Calculated properties

Calculations on K2GdF5 (Pnma) with r2SCAN meta-GGA yield a V/N of 16.3 A^3/atom. With r²SCAN+rVV10, we obtain for K3Pm2DyTe6 (C2/m) a V/N of 35.9 A^3/atom. With r2SCAN meta-GGA, we obtain for Ta2Co3Zn2 (R-3m) a V/N of 13.9 A^3/atom. Calculations on Ca3Y (R-3m) with r2SCAN meta-GGA yield a V/N of 40.3 A^3/atom. With r²SCAN+rVV10, we obtain for LaSnSb2 (P4/mmm) a V/N of 27.9 A^3/atom. With r2SCAN meta-GGA, we obtain for NiAl12 (Im-3) a V/N of 15.9 A^3/atom. Calculations on Cu13Fe2Ge2S16 (P-43m) with r2SCAN meta-GGA yield a V/N of 17.5 A^3/atom. Calculations on Cs3Ga4Al5 (I-4m2) with r2SCAN meta-GGA yield a V/N of 26.9 A^3/atom. Calculations on Cs3Mg2CdCl9 (P-3m1) with r²SCAN+rVV10 yield a V/N of 26.5 A^3/atom. Calculations on Na3LaNd2S6 (C2/m) with r²SCAN+rVV10 yield a V/N of 24.4 A^3/atom. With r2SCAN meta-GGA, we obtain for Ba2Ir2In3Sn (Cm) a V/N of 26.5 A^3/atom. Calculations on La2PdPt4Ge3 (P-4m2) with r2SCAN meta-GGA yield a V/N of 19.6 A^3/atom. Calculations on Ba2Ag2Au4Al (I4/mmm) with r2SCAN meta-GGA yield a V/N of 24.3 A^3/atom. In experiments on Zr2Te4O11Br2 (P-1), the volume is 17.41 Å³/atom (100 K, diffraction). With r²SCAN+rVV10, we obtain for Zr2Te4O11Br2 (P-1) a V/N of 17.4 A^3/atom. Calculations on Nb4AlC2P (P-6m2) with r2SCAN meta-GGA yield a V/N of 14.2 A^3/atom. With r2SCAN meta-GGA, we obtain for La21Co8Sn7C12 (Fm-3m) a V/N of 23.2 A^3/atom. With r²SCAN+rVV10, we obtain for AgInGa4Te8 (C2) a V/N of 31.6 A^3/atom. With r2SCAN meta-GGA, we obtain for Mn5Co (Cmmm) a V/N of 13.6 A^3/atom. With r2SCAN meta-GGA, we obtain for Sr2MgWN4 (Pmmn) a V/N of 16.2 A^3/atom. In the lab, C2H6N6 (P21/c) shows a volume of 8.79 Å³/atom (93 K, diffraction). With r²SCAN+rVV10, we obtain for C2H6N6 (P21/c) a V/N of 8.1 A^3/atom. With r²SCAN+rVV10, we obtain for KSmIn2Br6 (R3) a V/N of 36.5 A^3/atom. Calculations on arsenopyrite-type RhP2 (P21/c) with r2SCAN meta-GGA yield a V/N of 15.1 A^3/atom. Calculations on La2MgRuO6 (R-3) with r2SCAN meta-GGA yield a V/N of 12.2 A^3/atom. Calculations on Pt4AuSe8 (F-43m) with r2SCAN meta-GGA yield a V/N of 23.0 A^3/atom.